{"compound": "C4CoLiO4", "space_group": "P-43m", "method": "HSE06", "unit cell dimension a [Å]": 5.576, "theoretical density [g/cm³]": 1.704, "average distance from each atom to its closest neighbor [Å]": 1.298, "min. Co–1NN distance [Å]": 1.729, "d_max from Co to its first coordination shell [Å]": 1.729, "lab value": "a = 5.542 Å (crystal structure determination)"}
{"compound": "Mo3W4", "space_group": "R-3m", "system": "-2.4% (0001) biaxial strain", "method": "r²SCAN", "unit cell dimension a [Å]": 4.364, "lattice parameter c [Å]": 19.62, "theoretical density [g/cm³]": 15.76, "average distance from each atom to its closest neighbor [Å]": 2.686, "min. Mo–1NN distance [Å]": 2.685, "d_max from Mo to its first coordination shell [Å]": 2.805}
{"compound": "Cs6F2O8STe", "space_group": "F-43m", "system": "-1.5% (111) biaxial strain", "method": "HSE06", "unit cell dimension a [Å]": 12.14, "theoretical density [g/cm³]": 4.173, "average distance from each atom to its closest neighbor [Å]": 2.246, "min. S–1NN distance [Å]": 1.477, "d_max from S to its first coordination shell [Å]": 1.477, "εzz (z normal to the (111) plane) [%]": 1.192}
{"compound": "Ba3Sc2Cu2O5S2", "space_group": "I4/mmm", "system": "+0.5% biaxial strain in the (110) plane", "method": "r²SCAN", "unit cell dimension a [Å]": 4.150, "lattice parameter c [Å]": 27.33, "theoretical density [g/cm³]": 5.455, "average distance from each atom to its closest neighbor [Å]": 2.316, "min. Ba–1NN distance [Å]": 2.694, "d_max from Ba to its first coordination shell [Å]": 3.082, "lab value": "unstrained Ba3Sc2Cu2O5S2 (I4/mmm): a = 4.146 Å (powder XRD)"}
{"compound": "In3Pd4", "space_group": "R-3", "method": "r²SCAN", "unit cell dimension a [Å]": 12.17, "lattice parameter c [Å]": 5.614, "theoretical density [g/cm³]": 10.66, "average distance from each atom to its closest neighbor [Å]": 2.740}
{"compound": "BiLuO6Sr2", "space_group": "C2/m", "system": "-1.6% (010) biaxial strain", "method": "HSE06", "unit cell dimension a [Å]": 10.02, "b [Å]": 5.983, "lattice parameter c [Å]": 5.833, "theoretical density [g/cm³]": 7.616, "average distance from each atom to its closest neighbor [Å]": 2.160, "min. Lu–1NN distance [Å]": 2.179}
{"compound": "AsCd6Cs3P5Rb3", "space_group": "P31m", "system": "uniaxial strain ∥ [1-100]: -2.25%", "method": "HSE06", "unit cell dimension a [Å]": 7.604, "lattice parameter c [Å]": 11.25, "theoretical density [g/cm³]": 4.528, "average distance from each atom to its closest neighbor [Å]": 2.947, "min. Cs–1NN distance [Å]": 3.836, "d_max from Cs to its first coordination shell [Å]": 3.940}
{"compound": "SSe2Sn2TeZn2", "space_group": "P3m1", "system": "under an applied pressure of 4 GPa", "method": "r²SCAN+rVV10", "unit cell dimension a [Å]": 3.889, "lattice parameter c [Å]": 15.19, "theoretical density [g/cm³]": 5.725, "average distance from each atom to its closest neighbor [Å]": 2.523, "min. Se–1NN distance [Å]": 2.673, "d_max from Se to its first coordination shell [Å]": 2.684}